Within LAK, NbSiC (P4/nmm) is found to have a calculated E_gap of 0.00 eV. NaInO₂ (R-3m) (uniaxially strained by -0.5% along [0001]) was studied in DFT (PBEsol), where its energy difference ΔE with respect to the unstrained lattice equals 0.181 meV atom⁻¹ and its σ (uniaxial, tension positive) equals -0.656 GPa. B2 CoAl (Pm-3m) ((001)-plane biaxial strain: -1.5%, cell clamped out of plane) was studied in DFT (PBEsol), where its calculated E_gap equals 0.00 eV. As measured, unstrained CoAl (Pm-3m) has a band gap of 0 eV (metallic, no gap). Within DFT (PBEsol), β-NiAl is found to have a Poisson's ratio ν_H in the Hill approximation of 0.295, an aggregate compressional wave velocity V_P of 6.832 km s⁻¹, a polycrystalline transverse sound velocity of 3.682 km s⁻¹ and a Debye temperature derived from elastic moduli of 538.6 K. As measured, it has a Poisson's ratio of 0.313 (298 K). Within GW (G0W0 from PBE), wurtzite BP (P6₃mc) (uniaxially strained by +2% along [0001]) is found to have a calculated E_gap of 1.71 eV. Experiment gives unstrained BP (adamantine, F-43m) a band gap of 2.0 eV (300 K). CaIrSi₃ (I4mm) was studied in PET-MAD-S 1.6 (machine-learned potential), where its formation energy per atom equals -0.67 eV/atom. Within r²SCAN+SOC, Ir3Ag (P4/mmm) is found to have a density of states N(E) averaged over approximately E_F ± 0.2 eV of 0.705 states/eV per atom and a ⟨v_F⟩ of 4.891 10⁵ m/s. BaHgO₂ (R-3m) ((0001)-plane biaxial strain: -1.5%, cell clamped out of plane) was studied in GW (G0W0 from PBE), where its calculated direct band gap equals 4.395 eV. 3C-SiC (uniaxially strained by +2% along [001]) was studied in DFT (PBE), where its volume equals 10.6 Å3/atom. Measurements on unstrained SiC (F-43m) find a volume of 10.35 Å³/atom (diffraction). Within r²SCAN+D3(BJ), berndtite (SnS₂) (P-3m1) ((0001) in-plane biaxial strain of -3%) is found to have a volume of 22.0 Å3/atom. CaAlSiH (P3m1) ((0001) in-plane biaxial strain of -2%) was studied in DFT-LDA (remark: doubtful: the gap is so narrow that the bands may be inverted), where its electron effective mass equals 0.38 mₑ. Within DFT (PBEsol), InAl₂N₃ (P3m1) ((0001) in-plane biaxial strain of -1.5%) is found to have a calculated direct band gap of 1.065 eV. Within GW (G0W0 from PBE), cuprite (Cu₂O) (P = 16 GPa) is found to have a calculated E_gap of 0.62 eV. In experiments on Cu2O (Pn-3m) at ambient pressure, the band gap is 2.1 eV (298 K). Within DFT (PBEsol), CsCl-type MgRh (Pm-3m) (remark: doubtful) is found to have a resistivity ρ at 300 K of 5.2 μΩ·cm. Within DFT (PBE), hexagonal CdS is found to have a volume of 25.9 Å3/atom. In the lab, it shows a volume of 25.12 Å³/atom (diffraction). luzonite Ga₃AlAs₄ (P-43m) was studied in GLLB-SC, where its electron effective mass equals 0.07 mₑ. Within PET-OMAD-S (machine-learned potential), GaAlAs₂ (R-3m) is found to have a volume of 18.4 Å3/atom. Within DFT (PBEsol), WTi₃ (P4/mmm) is found to have a ρλ figure of merit for basal-plane transport of 4.384 10⁻¹⁶ Ω m² and a ρλ along the c-axis of 9.180 10⁻¹⁶ Ω m². Within GFN1-xTB (tight binding), wurtzite GaAs (P63mc) is found to have a volume of 24.1 Å3/atom. Experiment gives GaAs (F-43m) a volume of 22.59 Å³/atom (diffraction). Within DFT (PBE), AgAu₂ (I4/mcm) is found to have a formation energy per atom of 0.19 eV/atom. TiTaW2 (P4mm) was studied in EAM (force field) (remark: without LO-TO splitting), where its highest-frequency Γ mode without LO–TO splitting equals 260 cm⁻¹. Within DFT (PBEsol), rock-salt ZrN (P = 16 GPa) is found to have a density of states N(E) averaged over approximately E_F ± 0.2 eV of 0.306 states/eV per atom, a ⟨v_F⟩ of 10.85 10⁵ m/s, a ħω_p (directional average) of 9.282 eV and a direction-averaged ρλ of 6.346 10⁻¹⁶ Ω m². In experiments on ZrN (Fm-3m), the plasma energy is 8.07 eV (at room temperature, by spectroscopic ellipsometry, on an epitaxial film). Within MACE-MPA-0 (machine-learned potential), RbSe₂ (I4/mmm) (remark: without LO-TO splitting) is found to have a highest-frequency Γ mode without LO–TO splitting of 286 cm⁻¹. Within DFT (PBEsol), sphalerite ZnTe ((001) in-plane biaxial strain of -2.4%) is found to have a harmonic mean of the directional hole effective masses of 0.185 mₑ, a Hill shear modulus of 23.94 GPa, an isotropic Young's modulus in the Voigt–Reuss–Hill (VRH) scheme of 63.05 GPa, an energy difference ΔE with respect to the unstrained lattice of 8.290 meV atom⁻¹ and a Poisson's ratio ν_H in the Hill approximation of 0.317. Measurements on unstrained ZnTe (F-43m) find a shear modulus of 23.5 GPa, a Young's modulus of 60 GPa (polycrystal, 298 K) and a Poisson's ratio of 0.3. Measurements on unstrained ZnTe (zincblende, F-43m) find a hole mass of 0.6 m_e. Mo2CSi (Pmm2) was studied in MACE-MPA-0 (machine-learned potential) (remark: doubtful: it relaxed to a cell whose proportions differ from the given one's by over 8%), where its lowest Γ-point phonon frequency excluding acoustic modes (imaginary reported as negative) equals 119.1 cm⁻¹. Within DFT (PBEsol), PdTe2 (P-3m1) is found to have a lattice parameter along the a axis of 4.039 Å, a c-axis length of 5.074 Å, a theoretical density of 8.377 g/cm^3, a mean nearest-neighbour (NN) spacing of 2.697 Å, a min. Pd–1NN distance of 2.697 Å and a longest Pd–neighbour distance in the first coordination sphere of 2.697 Å. Experiment gives it a = 4.037, c = 5.132 Å (merenskyite) and a density of 8.3 g/cm³ (Cd(OH)2 (C6) type, single crystal, X-ray density). Within DFT (PBEsol), LaAgSb2 (P4/nmm) (at 4 GPa) is found to have a Hill shear modulus of 41.62 GPa, an isotropic Young's modulus in the Voigt–Reuss–Hill (VRH) scheme of 107.8 GPa, a C11 of 144.0 GPa, a C12 of 73.63 GPa, a C13 of 69.23 GPa and a C33 of 97.42 GPa. Within WC, body-centered cubic Li ((001)-plane biaxial strain: -4.5%, cell clamped out of plane) is found to have a density of states N(E) averaged over approximately E_F ± 0.2 eV of 0.466 states/eV per atom, a ⟨v_F⟩ of 8.372 10⁵ m/s, a ħω_p (directional average) of 6.971 eV, an ab-plane unscreened plasma frequency of 6.987 eV, a free-carrier plasma energy in the c direction of 6.940 eV and a direction-averaged ρλ of 8.817 10⁻¹⁶ Ω m². As measured, unstrained Li (Im-3m) has a plasma energy of 6.4 eV (by fitting optical data) and a plasma energy of 6.4 eV (Drude fit to optical data). PbFCl-type SrFCl was studied in DFT (PBEsol), where its Hill shear modulus equals 26.78 GPa, its isotropic Young's modulus in the Voigt–Reuss–Hill (VRH) scheme equals 69.11 GPa, its C11 equals 93.31 GPa, its C12 equals 29.15 GPa and its C13 equals 42.56 GPa. In experiments on it, the C11 is 93.8 GPa (ultrasonic and Brillouin scattering) and the C12 is 29.6 GPa (ultrasonic and Brillouin scattering). ScPt₂Sn (Fm-3m) was studied in DFT (PBEsol), where its lowest Γ-point phonon frequency excluding acoustic modes (imaginary reported as negative) equals 39.62 cm⁻¹. Within DFT (PBE), Zr₂VCN₂ (P-3m1) (remark: doubtful) is found to have a density of states N(E) averaged over approximately E_F ± 0.2 eV of 0.455 states/eV per atom. Within DFT (PBEsol), AgIr (P4/mmm) is found to have a volume of 15.3 Å3/atom.